PET-MAD-S 1.6 (machine-learned potential) run on calcium gold antimonide Ca4Au3Sb (I4/mmm, No. 139) finished: lowest zone-center optical phonon frequency (negative if imaginary) = 39.54 cm^-1
r2SCAN run on ThCr2Si2-type BaRh2As2, uniaxial strain ∥ [001]: +2%, transverse dimensions constant finished: DOS within ~0.2 eV of EF = 0.664 states/eV per atom, E_strained − E_unstrained = 2.420 meV atom⁻¹, applied uniaxial stress (σ > 0 for tension) = 1.994 GPa
vdW-DF-C09 run on ordered SnSe0.25S0.75Te (Cm, No. 8) finished: DOS within ~0.4 eV of EF = 0.264 states/eV per atom
PBEsol run on Cs2CdSnTeSe3 (P21, No. 4) finished: mh* (harmonic average over directions) = 0.626 m₀, relative energy vs. Cm ordering = -2.293 meV atom⁻¹
r2SCAN run on Zr2CoNiSi2 (C2/m), +1.5% uniaxial strain along [100] finished: longest Co–X distance (X = first-shell neighbor) = 2.544 angstrom, average lateral strain = -0.313 %
MS0 run on HfFe2In intermetallic (P4/mmm, No. 123) finished: net magnetization = 0.89 μB per atom
PBEsol run on Cs2Te3 (Cmc21), +2% uniaxial strain along [100], other dimensions held finished: electron band mass = 0.50 m₀
r2SCAN+D3(BJ) run on BaBiTe2F (C2/m, No. 12) finished: mh* (harmonic average over directions) = 1.287 m₀
SevenNet-0 (machine-learned potential) run on lutetium indium lead chloride LuInPbCl6 (P312, No. 149) finished: formation enthalpy = -1.68 eV atom⁻¹
PBEsol+DMFT run on delta-VN, external pressure of 8 GPa finished: largest paramagnetic-state d-shell local moment at long times = 0.369 μ_B, largest instantaneous d-electron local moment = 1.763 μ_B, quasiparticle mass renormalization = 1.514
r2SCAN+SOC run on Cr3IrN (Pm-3m) finished: net magnetization = 0.55 μB per atom
CHGNet 0.3.0 (machine-learned potential) run on Y2Pd2In intermetallic (P4/mbm, No. 127) finished: volume = 22.5 Å3/atom
r2SCAN run on SrCu3Ge4O12 (Im-3, No. 204), (001) in-plane biaxial strain of +2%, no out-of-plane cell relaxation finished: mean nearest-neighbor separation = 1.979 angstrom, shortest Sr nearest-neighbour distance = 2.609 angstrom, longest Sr–X distance (X = first-shell neighbor) = 2.637 angstrom
rev-vdW-DF2 run on ordered Sn0.5Ge0.5Se (Pm, No. 6), uniaxial strain ε = +1.5% along [010] (remark: doubtful) finished: electron band mass = 0.24 m₀
HSE06 run on CoSbS3 (C2/m, No. 12) finished: calculated bandgap energy = 0.00 eV
r2SCAN+rVV10 run on C6H10F6N2Si (P2/c), at 2 GPa finished: volume = 8.4 Å3/atom; vs lab value: C6H10F6N2Si (P2/c) at ambient pressure: volume = 9.40 Å³/atom (100 K, diffraction)
PBE0 run on MgZrF6 (P4/mmm) finished: calculated minimum direct band gap = 3.077 eV
HSE06+D3(BJ) run on Zr2PtS4Se2 (Cm) finished: calculated bandgap energy = 1.48 eV
rVV10 run on C4Br2F6Te (C2/c), on the lattice of C4Cl2F6Te (remark: doubtful) finished: mh* (harmonic average over directions) = 2.027 m₀
HSEsol run on manganese mercury selenide MnHg3Se4 (P-43m, No. 215) finished: largest single-site spin moment (m_max) = 4.430 μ_B
PBEsol run on W5Mo4Fe intermetallic (P4/mmm, No. 123) finished: formation enthalpy = 0.04 eV atom⁻¹
PET-OMAD-S (machine-learned potential) run on PbHgSe2 (Pnma) finished: Debye temperature from elastic wave velocities = 140.1 K
r2SCAN+D3(BJ) run on Te2SbAsCl2 (Cm, No. 8) finished: electron band mass = 0.25 m₀
r2SCAN run on ordered SrSe0.25Te0.75 (Cmmm, No. 65), uniaxial strain ∥ [100]: +2.4%, transverse dimensions constant finished: mh* (harmonic average over directions) = 0.431 m₀, E_strained − E_unstrained = 3.935 meV atom⁻¹, applied uniaxial stress (σ > 0 for tension) = 1.509 GPa
r2SCAN+D3(BJ) run on C12F8N4O2 (C2/m, No. 12) (remark: doubtful) finished: electron band mass = 5.59 m₀
HSE06 run on Ir2Pd2CoNi3Si4 (Fmm2, No. 42) finished: DOS within ~0.4 eV of EF = 0.318 states/eV per atom
PBEsol run on beta-PbO2 finished: volume = 14.2 Å3/atom; vs lab value: volume = 13.88 Å³/atom (diffraction)
HSE12s run on ZnHg2STe2 (P3m1) finished: calculated bandgap energy = 0.15 eV
BLYP run on Ag2NiGeSe4 (I-4, No. 82), spin-unpolarized (remark: doubtful: it includes the strain energy of another functional's geometry) finished: E − E(FM start) = 16.52 meV per Ni atom
vdW-DF3-opt1 run on Sc4CuZnGa2 (R-3m) (remark: doubtful: it includes the strain energy of another functional's geometry) finished: formation enthalpy = -0.53 eV atom⁻¹
r2SCAN run on SrMnSn3 intermetallic (Pm-3m, No. 221) (remark: not the ground state) finished: volume = 27.8 Å3/atom
PET-OMat-S (machine-learned potential) run on Al2B3N3P2 (I-4m2, No. 119) finished: volume = 10.0 Å3/atom